## Sc2Pb (P63/mmc), on the lattice of Sc2Sn
r2SCAN-L results
average DOS within approximately ±0.2 eV of the Fermi level: 1.598 states/eV per atom

## Br6CsPb2Rb (Pmn2_1, #31)
hybrid DFT (HSE06) results
calculated band gap: 3.68 eV

## CeMgSn (I4/mmm, #139), (100) in-plane biaxial strain of +3%, no out-of-plane cell relaxation
PET-OMat-S (machine-learned potential) results
lowest ω_opt(Γ) (< 0 if imaginary): 55.10 cm^-1

## CaCdGa3 (I-4m2, #119)
BEEF-vdW results
volume per atom: 22.4 Å³/atom

## Br5ClGaLuRb2 (P1, #1)
hybrid DFT (HSE06) results
remark: doubtful: the cell is unstable against strain in DFT
bulk modulus B_0: 13 GPa

## calcite-type CO3Zn, at p = 4.5 GPa
DFT-PBEsol results
remark: without LO-TO splitting
highest optical phonon frequency at Γ: 1423 cm^-1
lab value: CO3Zn (R-3c) at ambient pressure: highest zone-centre phonon 1408 cm⁻¹ (powder, Raman)

## AlAsP2Sb2 (P-3m1, #164)
PET-OMat-S (machine-learned potential) results
single-crystal elastic constant C44: 55.25 GPa
isotropic Poisson ratio (VRH): 0.289
longitudinal wave velocity of the polycrystalline aggregate: 5.050 km s⁻¹
isotropic aggregate V_S: 2.749 km s⁻¹
Debye temperature from elastic constants: 330.3 K

## Co3NiRu4 (Im-3m, #229), with the lattice vectors of Co3NiMn4
hybrid DFT (HSE06) results
calculated band gap: 0.00 eV

## CNTi2 (Pnnm, #58)
WC results
volume per atom: 9.8 Å³/atom

## CuGaIrPd (F-43m, #216), (001) in-plane biaxial strain of +2%, no out-of-plane cell relaxation
PET-MAD-S 1.6 (machine-learned potential) results
lowest ω_opt(Γ) (< 0 if imaginary): 126.9 cm^-1

## wurtzite MgSe
r2SCAN+D3(BJ)-ATM results
calculated E_g^dir: 3.413 eV
lab value: MgSe (zinc blende, F-43m): band gap 4.05 eV (300 K)

## Bi2LuNaO6 (R3, #146)
DFT-PBEsol results
directionally averaged hole effective mass (harmonic mean): 1.602 m_e
Hill-averaged shear modulus G_H: 44.82 GPa
Young's modulus E in the Hill approximation: 117.3 GPa
single-crystal elastic constant C11: 186.1 GPa
single-crystal elastic constant C12: 92.57 GPa